Computed values

DFT-PBE predicts that Mg2PCl (R3m, No. 160) (-1.2% biaxial strain in the (0001) plane) has an a of 4.200 Å, a c-axis length of 20.21 Å, a density ρ of 1.856 g/cm³, an average nearest-neighbor distance ⟨dNN⟩ of 2.463 Å, a shortest P–X distance (X in the first shell) of 2.381 Å and a first-shell P bond distance (max.) of 2.444 Å.

DFT-PBEsol gives TiO2(B) (C2/m, No. 12) (-3% biaxial strain in the (001) plane) an a of 11.81 Å, a b-axis lattice constant of 3.622 Å, a c-axis length of 6.708 Å, a density ρ of 3.853 g/cm³, an average nearest-neighbor distance ⟨dNN⟩ of 1.829 Å and a shortest Ti–X distance (X in the first shell) of 1.765 Å. Measurements on TiO2 (C2/m) find a = 12.179, b = 3.741, c = 6.525 Å (powder, diffraction, on the paper's own axes). Measurements on unstrained TiO2 (TiO2(B), monoclinic, C2/m) find a density of 3.73 g/cm³.

PBE+U predicts that Ba3Rh2MnO9 (P63/mmc, No. 194) has an a of 5.819 Å and a c-axis length of 14.38 Å.

DFT-PBE gives ScBN2 (P3m1, No. 156) an a of 3.085 Å, a c-axis length of 4.982 Å, a density ρ of 3.389 g/cm³ and an average nearest-neighbor distance ⟨dNN⟩ of 1.696 Å.

DFT-PBE gives HfMoTiN3 (Imm2, No. 44) an a of 3.081 Å, a b-axis lattice constant of 4.370 Å, a c-axis length of 9.407 Å, a density ρ of 9.553 g/cm³, an average nearest-neighbor distance ⟨dNN⟩ of 2.155 Å and a shortest Mo–X distance (X in the first shell) of 2.169 Å.

DFT-PBEsol gives SnSiO4 (P21/c) (at 7.5 GPa) an a of 5.203 Å, a b-axis lattice constant of 4.510 Å, a c-axis length of 5.214 Å, a density ρ of 6.124 g/cm³, an average nearest-neighbor distance ⟨dNN⟩ of 1.806 Å and a shortest Si–X distance (X in the first shell) of 1.731 Å.

DFT-PBEsol predicts that γ-Si3N4 (Fd-3m, No. 227) has an a of 7.746 Å, a density ρ of 4.009 g/cm³, an average nearest-neighbor distance ⟨dNN⟩ of 1.807 Å, a shortest N–X distance (X in the first shell) of 1.777 Å and a first-shell N bond distance (max.) of 1.881 Å. Experimentally, Si3N4 (Fd-3m) has a = 7.738 Å (γ, spinel) and a density of 4.012 g/cm³ (γ (cubic spinel), polycrystal).

DFT-PBE predicts that PdSe (P42/m, No. 84) has an a of 6.838 Å, a c-axis length of 7.010 Å, a density ρ of 7.513 g/cm³, an average nearest-neighbor distance ⟨dNN⟩ of 2.470 Å and a smallest separation between any palladium atom and another atom of 2.461 Å. In experiments on it, a = 6.727 Å (B34, PdS type) and the density is 7.8 g/cm³.

DFT-PBE gives V3W6Co3C2 (Imm2, No. 44) an a of 7.915 Å, a b-axis lattice constant of 7.962 Å and a c-axis length of 11.26 Å.

rev-vdW-DF2 gives Sn2NF (Pmn21, No. 31) (-1% uniaxial strain along [100]) an a of 3.444 Å, a b-axis lattice constant of 9.290 Å, a c-axis length of 4.690 Å, a density ρ of 5.984 g/cm³, an average nearest-neighbor distance ⟨dNN⟩ of 2.247 Å and a shortest F–X distance (X in the first shell) of 2.310 Å.

DFT-PBEsol predicts that Ti3VO8 (C222, No. 21) (-3% uniaxial strain along [100]) has an a of 5.171 Å, a b-axis lattice constant of 9.601 Å, a c-axis length of 5.400 Å, a density ρ of 3.995 g/cm³, an average nearest-neighbor distance ⟨dNN⟩ of 1.908 Å and a shortest V–X distance (X in the first shell) of 1.891 Å.

DFT (LDA) predicts that RbGaCuN2 (P-4m2) (+1% uniaxial strain along [001]) has an a of 3.645 Å, a c-axis length of 6.226 Å, a density ρ of 4.955 g/cm³, an average nearest-neighbor distance ⟨dNN⟩ of 2.182 Å, a shortest Ga–X distance (X in the first shell) of 1.994 Å and a first-shell Ga bond distance (max.) of 1.994 Å.

DFT-PBEsol predicts that TiBiRu2O6 (R3, No. 146) has an a of 5.137 Å, a c-axis length of 15.14 Å, a density ρ of 7.988 g/cm³, an average nearest-neighbor distance ⟨dNN⟩ of 2.008 Å, a shortest Bi–X distance (X in the first shell) of 2.223 Å and a first-shell Bi bond distance (max.) of 2.223 Å.

DFT-PBEsol gives TiTa (Cmmm, No. 65) an a of 3.228 Å, a b-axis lattice constant of 4.591 Å, a c-axis length of 4.592 Å, a density ρ of 11.16 g/cm³, an average nearest-neighbor distance ⟨dNN⟩ of 2.806 Å and a shortest Ti–X distance (X in the first shell) of 2.806 Å.

PBE+D3(BJ) predicts that trigonal Se (P3221, No. 154) (+1% uniaxial strain along [0001]) has an a of 4.018 Å, a c-axis length of 5.185 Å, a density ρ of 5.426 g/cm³, an average nearest-neighbor distance ⟨dNN⟩ of 2.449 Å, a shortest Se–X distance (X in the first shell) of 2.449 Å and a first-shell Se bond distance (max.) of 2.449 Å. As measured, unstrained Se (gray hexagonal, P3121) has a = 4.366, c = 4.954 Å. As measured, unstrained Se (hexagonal, P3121) has a density of 4.8 g/cm³ (300 K).

DFT (LDA) predicts that W3MoO12 (P4/mmm) (-2% biaxial strain in the (110) plane) has an a of 7.558 Å, a c-axis length of 3.710 Å, a density ρ of 6.582 g/cm³, an average nearest-neighbor distance ⟨dNN⟩ of 1.871 Å, a shortest O–X distance (X in the first shell) of 1.855 Å and a first-shell O bond distance (max.) of 1.896 Å.

PBE+D3(BJ) predicts that Mo2SSe2Te (P3m1, No. 156) (-0.75% uniaxial strain along [0001]) has an a of 3.294 Å, a c-axis length of 12.70 Å, a density ρ of 7.088 g/cm³, an average nearest-neighbor distance ⟨dNN⟩ of 2.519 Å, a shortest S–X distance (X in the first shell) of 2.425 Å and a first-shell S bond distance (max.) of 2.425 Å.

DFT-r2SCAN predicts that ordered InTe0.5S0.5 (Ima2, No. 46) has an a of 6.849 Å, a b-axis lattice constant of 8.377 Å, a c-axis length of 8.313 Å, a density ρ of 5.421 g/cm³ and an average nearest-neighbor distance ⟨dNN⟩ of 2.811 Å.

DFT-PBE predicts that KGeAsCl2 (P-6m2, No. 187) (at 1.5 GPa) has an a of 4.361 Å, a c-axis length of 8.679 Å, a density ρ of 2.992 g/cm³ and an average nearest-neighbor distance ⟨dNN⟩ of 2.650 Å.

r2SCAN+rVV10 predicts that CdSnS2 (P-6m2, No. 187) has an a of 4.092 Å, a c-axis length of 17.03 Å, a density ρ of 3.971 g/cm³ and an average nearest-neighbor distance ⟨dNN⟩ of 2.540 Å.

DFT-PBE gives alpha-NaOH (Cmcm, No. 63) (at 6 GPa) an a of 3.273 Å, a b-axis lattice constant of 9.822 Å, a c-axis length of 3.450 Å, a density ρ of 2.420 g/cm³, an average nearest-neighbor distance ⟨dNN⟩ of 1.411 Å and a shortest O–X distance (X in the first shell) of 0.973 Å. Experimentally, NaOH (Cmcm) at ambient pressure has a density of 2.03 g/cm³. Experimentally, NaOH (alpha, orthorhombic, Cmcm) has a = 3.404 Å (300 K, Cmcm setting, synchrotron powder X-ray diffraction, on the paper's own axes).

DFT-PBE gives Ta3Nb2VN6 (Pm, No. 6) (-1% biaxial strain in the (100) plane) an a of 5.846 Å, a b-axis lattice constant of 2.903 Å, a c-axis length of 7.558 Å, a density ρ of 11.43 g/cm³, an average nearest-neighbor distance ⟨dNN⟩ of 2.172 Å and a shortest Nb–X distance (X in the first shell) of 2.177 Å.

DFT-PBE predicts that ordered Ga0.4Al0.6 (C2/m, No. 12) (-1.2% biaxial strain in the (001) plane) has an a of 9.379 Å, a b-axis lattice constant of 2.910 Å, a c-axis length of 7.127 Å, a density ρ of 4.285 g/cm³, an average nearest-neighbor distance ⟨dNN⟩ of 2.824 Å and a shortest Ga–X distance (X in the first shell) of 2.815 Å.

DFT-PBEsol predicts that ordered Mg0.75Zn0.25O (C2/m, No. 12) (-1.2% biaxial strain in the (001) plane) has an a of 9.785 Å, a b-axis lattice constant of 2.955 Å, a c-axis length of 5.209 Å, a density ρ of 4.524 g/cm³, an average nearest-neighbor distance ⟨dNN⟩ of 2.086 Å and a shortest Zn–X distance (X in the first shell) of 2.115 Å.